Benchmark for Cd2P3Cl (C2/c)

Band gap. Experiment gives 1.87 eV (powder). Calculations give 2.09 eV with G0W0 with spin-orbit coupling, 1.44 eV with SCAN, 2.06 eV with GLLB-SC, 1.91 eV with HSE06, 1.13 eV with PBE, 1.84 eV with HSE06@PBE, 1.46 eV with r2SCAN+rVV10, 1.48 eV with r2SCAN, 1.08 eV with PBEsol, 1.20 eV with revPBE, 2.14 eV with DD-r2SCANH with spin-orbit coupling, 2.59 eV with PBE0@PBE, 2.39 eV with an optimally tuned hybrid with spin-orbit coupling and 2.00 eV with r2SCANh.